First-principles data

PET-OMAD-S (machine-learned potential) predicts that rhombohedral GeSi3 (R3m) (at 1.5 GPa) (remark: without LO-TO splitting) has an ω_max(Γ) of 498 1/cm. In experiments on Si0.75Ge0.25 (diamond-type random alloy, Fd-3m), the highest zone-centre phonon is 502 cm⁻¹ (film, 300 K, Raman scattering).

LDA predicts that TaTiSi2 (Cmmm) (+0.8% biaxial strain in the (010) plane) has a length of lattice vector a of 3.538 Å, a length of lattice vector b of 4.423 Å, a lattice parameter c of 7.504 Å, a D_calc of 8.061 g cm⁻³, a mean NN distance of 2.560 Å and a distance from silicon to the closest atom in its first coordination shell of 2.541 Å.

PBEsol predicts that tetragonal Ba2GaTaO6 (P4/mmm) (+1.2% equibiaxial strain in (100)) has a lattice parameter c of 8.250 Å, a D_calc of 7.747 g cm⁻³, a mean NN distance of 2.138 Å, a distance from gallium to the closest atom in its first coordination shell of 1.990 Å and a strain perpendicular to the (100) plane of -0.710 %.

GFN1-xTB (tight binding) predicts that monoclinic Ga5As4Sb (Cm) (uniaxial strain ε = +1.5% along [010]) has a V/N of 25 Å^3/atom.

HSE06@PBE predicts that cubic LiBaLaTeO6 (F-43m) (at 16 GPa) has a theoretical minimum direct band gap of 5.914 eV.

LAK predicts that trigonal CrTiWN3 (P-3m1) has a net magnetization of 0.4 μB/atom.

PBEsol predicts that tetragonal SnBiSbSe4 (I-4m2) has a D_calc of 6.500 g cm⁻³, a mean NN distance of 2.876 Å, a length of lattice vector a of 5.809 Å, a lattice parameter c of 11.59 Å and an average first-shell bond length around the Se site of 2.897 Å.

r²SCAN gives trigonal MgIn2HfO6 (P-3m1) (uniaxial strain ε = +1.5% along [11-20]) an electron effective mass m* of 0.33 m₀.

PBE gives FeSbO4 (F222) a highest spin magnetic moment among all atomic sites of 3.597 μ_B.

PBE predicts that orthorhombic BaSrTi2O6 (Amm2) (applied [010]–[001] shear of +3.6%) has an energy relative to the unstrained structure of 0.630 meV atom⁻¹ and a τ_shear of 0.468 GPa.

LDA gives rhombohedral Pb4SnSe4Te (R3m) (-2.25% biaxial strain in (0001), no Poisson relaxation) an energy relative to the unstrained structure of 11.79 meV atom⁻¹ and an average in-plane stress (tensile positive) of -3.096 GPa.

PBEsol gives orthorhombic Ti4CN3 (Cmmm) (+1% equibiaxial strain in (100)) a V/N of 10 Å^3/atom.

WC gives delta-AuSn (P63/mmc) (-1.5% biaxial strain in the (11-20) plane) a mean density of states in a window of roughly ±0.2 eV centred on E_F of 0.330 states/eV per atom, a mean carrier speed at the Fermi energy of 11.27 10⁵ m/s, an energy relative to the unstrained structure of 4.183 meV atom⁻¹ and an average in-plane stress (tensile positive) of -2.042 GPa.

GLLB-SC predicts that orthorhombic Li5PS4Cl2 (Amm2) (+0.5% equibiaxial strain in (001)) has a reciprocal of the direction-averaged inverse hole effective mass of 1.702 m₀.

PBE predicts that hexagonal Ru4GeSn (P-6m2) (in the Pt4GeSn lattice) has a net magnetization of 0.3 μB/atom.

PBE+D3(BJ) predicts that hexagonal Al2SeS (P-6m2) (+2.4% equibiaxial strain in (0001)) has a strain perpendicular to the (0001) plane of -1.306 %.

PBEsol gives monoclinic CuCr2S2Te2 (Cm) (-1.5% equibiaxial strain in (100)) a distance from copper to the furthest atom in its first coordination sphere of 2.530 Å and a strain perpendicular to the (100) plane of 1.589 %.

rev-vdW-DF2 predicts that monoclinic AlP2N3 (C2/m) (+1% equibiaxial strain in (001)) has a distance from nitrogen to the furthest atom in its first coordination sphere of 1.886 Å and a strain perpendicular to the (001) plane of -1.146 %.

PET-MAD-S 1.6 (machine-learned potential) predicts that orthorhombic Ta2TiCN2 (Amm2) has a minimum optical phonon frequency ω_min at the Γ point (imaginary modes negative) of 168.5 1/cm.

PBEsol predicts that rock-salt LiCl (Fm-3m) (+2.4% equibiaxial strain in (110)) (remark: without LO-TO splitting) has an ω_max(Γ) of 199 1/cm. As measured, LiCl (Fm-3m) has a highest zone-centre phonon of 201 cm⁻¹ (film, far-infrared transmission).

rev-vdW-DF2 gives cubic Sn3SiGe4 (P-43m) (remark: doubtful) a mean density of states in a window of roughly ±0.2 eV centred on E_F of 0.039 states/eV per atom.

r²SCAN gives trigonal Ga2SbAs (P3m1) (P3m1 configuration, 12% heteroatomic pairs) (remark: doubtful: it includes the strain energy of another functional's geometry) a ΔH_f of -0.3 eV/atom.

PBEsol predicts that tetragonal Al4P3As (P-4m2) has a V/N of 21 Å^3/atom.

PBE predicts that trigonal YAl2N3 (P-3m1) has a theoretical electronic band gap of 0.6 eV.

PBE gives a nanosheet of WSSe a length of lattice vector a of 3.251 Å, a mean NN distance of 2.466 Å, a thickness t measured between outermost atomic centres of 3.254 Å, a distance from selenium to the closest atom in its first coordination shell of 2.542 Å and a distance from selenium to the furthest atom in its first coordination sphere of 2.542 Å.

PBEsol predicts that monoclinic Co2AgPd (P2/m) (uniaxial strain ε = -0.5% along [001]) has a length of lattice vector a of 4.573 Å, a length of lattice vector b of 2.662 Å, a lattice parameter c of 4.581 Å, a D_calc of 10.47 g cm⁻³, a mean NN distance of 2.646 Å and a distance from silver to the closest atom in its first coordination shell of 2.646 Å.

B3LYP gives Ba2ZrTiO6 (Fm-3m) (+1.5% biaxial strain in the (001) plane, other dimensions held) a theoretical electronic band gap of 4.1 eV. Measurements on unstrained Ba2ZrTiO6 (alloy, Pm-3m) find a band gap of 3.3 eV (diffuse reflectance).

PBEsol gives hexagonal Ta3SnS6 (P63/mcm) (+1% equibiaxial strain in (11-20)) a strain perpendicular to the (11-20) plane of -0.397 %.

PBE gives hexagonal HgS (P63mc) a D_calc of 7.131 g cm⁻³, a mean NN distance of 2.599 Å, a length of lattice vector a of 4.248 Å, a lattice parameter c of 13.87 Å and an average distance from the Hg site to its 4 nearest neighbors of 2.601 Å. Measurements on HgS (cinnabar, P3121) find a density of 8.18 g/cm³ (typical value for natural mineral).

LDA predicts that Ni3Al (Fm-3m) (remark: doubtful) has a mean density of states in a window of roughly ±0.2 eV centred on E_F of 0.661 states/eV per atom.

MACE-MPA-0 (machine-learned potential) predicts that orthorhombic Ni2InAl3 (Fmm2) has a minimum optical phonon frequency ω_min at the Γ point (imaginary modes negative) of 114.3 1/cm.

PBE predicts that orthorhombic ScCuOTe (Pmm2) (remark: doubtful: it includes the strain energy of another functional's geometry) has a ΔH_f of -1.4 eV/atom.